DFT results

* AuInPd [F-43m]: PBEsol calculated density 11.34 g/cm³, nearest-neighbor distance averaged over all atoms 2.709 Å, cell parameter a 6.257 Å, mean Pd-site bond distance (CN = 4) 2.709 Å
* Zn8S5Se3 [P3m1]: vdW-DF-cx conduction-band effective mass 0.15 m_0
* L11 CuPt [R-3m]: PBE V/N 14 Å^3/atom
* Al2N4ScY [R-3m]: PET-MAD-S 1.6 (machine-learned potential) G_VRH 139.5 GPa, E_Hill 340.2 GPa, C11 391.7 GPa, C12 134.2 GPa, C13 69.27 GPa, C33 487.6 GPa
* HfNi6Ge3Si3 [P-6m2]: PBEsol V/N 13 Å^3/atom
* ordered AlP0.5Sb0.5 [P-4m2], +1.2% shear strain between [110] and [001]: PBEsol nearest-neighbor distance averaged over all atoms 2.469 Å, min. P–1NN distance 2.421 Å, maximum first-shell P–neighbour separation r_max 2.428 Å
* Ga8Se7S [P3m1]: PBE+D3 (remark: doubtful: it includes the strain energy of another functional's geometry) formation energy per atom -0.6 eV/atom
* BrClCs2I4Sn [I4mm], +3% biaxial strain in the (001) plane, other dimensions held: PBEsol strain-induced change in total energy 4.468 meV atom⁻¹, average of the two in-plane principal stresses (tension taken as positive) 0.567 GPa
* PbFCl-type zirconium oxide sulfide, +1% uniaxial strain along [110]: MACE-MPA-0 (machine-learned potential) strain-induced change in total energy 0.825 meV atom⁻¹, uniaxial stress (tension positive) 1.876 GPa
* ordered CdS0.5Se0.5 [P3m1]: PET-MAD-S 1.6 (machine-learned potential) (remark: without LO-TO splitting) maximum zone-center phonon frequency (no LO-TO splitting) 291 cm-1
* antimony tritelluride, two-dimensional crystal: PBE+D4 valence band maximum below the vacuum level 5.0 eV
* BeZn2 [Amm2]: r²SCAN+rVV10 (remark: doubtful: it includes the strain energy of another functional's geometry) formation energy per atom 0.1 eV/atom
* HfN6Zr5 [C2/m], +0.5% uniaxial strain along [010]: PBEsol cell parameter a 5.558 Å, lattice parameter b 9.692 Å, cell parameter along the c axis 5.558 Å, calculated density 8.459 g/cm³, nearest-neighbor distance averaged over all atoms 2.252 Å, min. Zr–1NN distance 2.269 Å
* CsK2 [P63/mmc], -1% biaxial strain in the (0001) plane: PBEsol density of electronic states g(E) within roughly 0.4 eV on either side of the Fermi level 0.689 states/eV per atom, average of the two in-plane principal stresses (tension taken as positive) -0.155 GPa
* yttrium orthotantalate [I-4m2]: PBE V/N 15 Å^3/atom [measured: YTaO4 (P2/c): volume = 12.21 Å³/atom (diffraction)]
* Co8MoNbTa2 [P3m1], +1.6% uniaxial strain along [0001]: r2SCAN net magnetization 1.3 Bohr magnetons per atom
* ordered Hf0.25Ti0.75O2 [C2/m], +1.5% uniaxial strain along [010]: PBEsol computed band gap 1.9 eV
* Mg3ZnO4 [P-43m], -1% biaxial strain in the (001) plane: PBE strain-induced change in total energy 0.886 meV atom⁻¹, average of the two in-plane principal stresses (tension taken as positive) -1.091 GPa
* Mo3Cr3Si2 [R32], -3% uniaxial strain along [0001]: r2SCAN computed band gap 0.0 eV
* CoNiSi4 [R-3m], -2% biaxial strain in the (10-10) plane: LDA density of electronic states g(E) within roughly 0.4 eV on either side of the Fermi level 0.204 states/eV per atom
* ordered InTe0.5Se0.25S0.25 [P3m1], -0.5% uniaxial strain along [11-20]: PET-OMat-S+D3(BJ) (machine-learned potential) V/N 31 Å^3/atom
* BIn2N4Sc [Pm]: PET-MAD-S 1.6 (machine-learned potential) formation energy per atom -0.5 eV/atom
* RuFe2Pt [P4/mmm], -0.8% uniaxial strain along [110]: PBEsol V/N 13 Å^3/atom
* brookite (titania), +5.4% shear strain between [010] and [001]: r2SCAN nearest-neighbor distance averaged over all atoms 1.882 Å, min. O–1NN distance 1.866 Å, maximum first-shell O–neighbour separation r_max 2.138 Å
* Hf2O8SiTi [Pm]: LDA (remark: doubtful: it includes the strain energy of another functional's geometry) formation energy per atom -3.4 eV/atom
* GeMgO2 [P4mm], at 6 GPa: rev-vdW-DF2 hole effective mass (harmonic mean over directions) 0.834 m_0
* C7Si6Sn [R3m], -1% biaxial strain in the (0001) plane: PBEsol conduction-band effective mass 0.39 m_0
* nickel(II) selenide [R3m]: LDA V/N 15 Å^3/atom [measured: NiSe (P63/mmc): volume = 15.51 Å³/atom (diffraction)]
* Ge3NaP3 [Pmc21], -3% biaxial strain in the (001) plane, other dimensions held: HSE03 computed band gap 1.5 eV [measured: unstrained Ge3NaP3 (Pmc21): band gap = 2.06 eV (powder, diffuse reflectance)]
* BN [F-43m]: LDA G_VRH 405.2 GPa, E_Hill 905.3 GPa, C11 820.5 GPa, C12 180.7 GPa, C44 474.6 GPa [measured: shear modulus = 405 GPa (cubic, polycrystal, 298 K), Young's modulus = 850 GPa (cubic, polycrystal, bulk, 100 nm indent depth, nanoindentation), C11 = 820 GPa (cubic (c-BN)), C12 = 190 GPa (cubic, 298 K), C44 = 480 GPa (cubic)]
* ordered MoS1.5Se0.5, two-dimensional crystal: vdW-DF-cx (remark: doubtful) conduction band minimum below the vacuum level 3.9 eV
* Co2Pd [I4/mcm]: PBEsol density of electronic states g(E) within roughly 0.2 eV on either side of the Fermi level 1.237 states/eV per atom, near-E_F spin polarization -76.86 %, maximum local spin moment 1.893 Bohr magnetons